{"formula": "monoclinic HfMoSb4", "sg": "Cm, No. 8", "xc": "HSE06", "magnetic moment per atom [μ_B/atom]": 0.00}
{"formula": "monoclinic Na6Ca3U2O12 (26-1)", "sg": "C2, No. 5", "xc": "r²SCAN", "remark": "may be polar", "surface energy σ [J/m2]": 0.77}
{"formula": "trigonal Na3ScBr6", "sg": "P-31c, No. 163", "xc": "r²SCAN", "ΔHf [eV atom⁻¹]": -1.87}
{"formula": "Pd2AuIn2", "sg": "Cmc21", "xc": "r²SCAN", "density [g/cm³]": 11.74, "energy above the convex hull of competing phases [meV atom⁻¹]": 30, "cohesion energy [eV atom⁻¹]": 3.72, "total density of states (TDOS) at EF [per eV per atom]": 0.32}
{"formula": "tetragonal ZrPt2Cu", "sg": "P4/mmm, No. 123", "xc": "r²SCAN", "ΔHf [eV atom⁻¹]": -0.74}
{"formula": "NiAuSn", "sg": "Pnma", "case": "(100) surface, no spin", "xc": "r²SCAN", "work function Φ [eV]": 4.68}
{"formula": "Mg3BN3", "sg": "P63/mmc", "xc": "r²SCAN+rVV10", "magnetic moment per atom [μ_B/atom]": 0.00}
{"formula": "orthorhombic GaAl2N3", "sg": "Cmc21, No. 36", "xc": "AFQMC on cohesion (with the RPA's size correction)", "atomisation energy per atom calculated with AFQMC [eV atom⁻¹]": 5.43, "correlation share of E_coh [%]": 37}
{"formula": "orthorhombic Cu3SiO4", "sg": "Cmme, No. 67", "case": "transition: Néel", "xc": "HSE06 fit to orders", "Néel temperature in the mean-field approximation from a fit to HSE06 energies of magnetic configurations [K]": 41, "Curie–Weiss temperature ΘCW from a spin-model fit to HSE06 energies of magnetic orders [K]": -41, "magnon bandwidth from HSE06 energy mapping [meV]": 21, "HSE06 magnon velocity vm by the energy-mapping method [km s⁻¹]": 14.5}
{"formula": "orthorhombic BaErCuSe3", "sg": "Cmcm, No. 63", "xc": "HSE06", "ΔHf [eV atom⁻¹]": -1.82}
{"formula": "triclinic SrY2Si3O10", "sg": "P-1, No. 2", "xc": "HSE06", "calculated min. direct gap [eV]": 6.95, "calculated band-gap energy (incl. SOC) [eV]": 6.82}
{"formula": "tetragonal LaMo2Si2C", "sg": "P4/mmm, No. 123", "xc": "r²SCAN", "bulk modulus B0 [GPa]": 174}
{"formula": "B2 YIr", "sg": "Pm-3m", "xc": "r²SCAN", "ΔHf [eV atom⁻¹]": -0.86, "experiment": "formation enthalpy = -132 kJ/mol, or -0.683 eV/atom (powder, direct synthesis calorimetry at 1473 K)"}
{"formula": "hexagonal Ti10Si3As3 (10-10)", "sg": "P-62m, No. 189", "xc": "r²SCAN", "surface energy σ [J/m2]": 1.90}
{"formula": "Ruddlesden-Popper Ba2SnO4", "sg": "I4/mmm", "xc": "r²SCAN, at 300 K with vibrations", "equilibrium volume at room temperature (r2SCAN + phonons) [Å^3/atom]": 16.65, "experiment": "volume = 16.17 Å³/atom (diffraction)"}
{"formula": "tetragonal Si2H2S3", "sg": "P-421c, No. 114", "xc": "a fit to the RPA's screening (on r²SCAN's bands)", "screening parameter μ [Å⁻¹]": 1.24}
{"formula": "AgAl3As2Te2", "sg": "P-4m2", "xc": "r²SCAN+rVV10", "magnetic moment per atom [μ_B/atom]": 0.00}
{"formula": "Mg8PdPt2", "sg": "C2/m", "xc": "r²SCAN", "bulk modulus B0 [GPa]": 65}
{"formula": "cubic Li2CuAl", "sg": "F-43m, No. 216", "xc": "r²SCAN", "bulk modulus B0 [GPa]": 58}
{"formula": "MgCdSn2As4", "sg": "I-4", "xc": "QSGW", "calculated energy band gap [eV]": 1.09}
{"formula": "orthorhombic BiIn2Se4I", "sg": "Pnma, No. 62", "xc": "HSE06", "calculated energy band gap [eV]": 2.14}
{"formula": "bridgmanite (MgSiO3)", "sg": "Pnma, No. 62", "xc": "r²SCAN", "mean atomic volume [Å^3/atom]": 8.1, "experiment": "volume = 8.12 Å³/atom (diffraction)"}
{"formula": "rhombohedral Bi2Ge3Se6", "sg": "R-3m, No. 166", "xc": "optB86b-vdW", "ΔHf [eV atom⁻¹]": -0.30}
{"formula": "ErVO3", "sg": "Pnma", "xc": "r²SCAN", "mean atomic volume [Å^3/atom]": 11.0}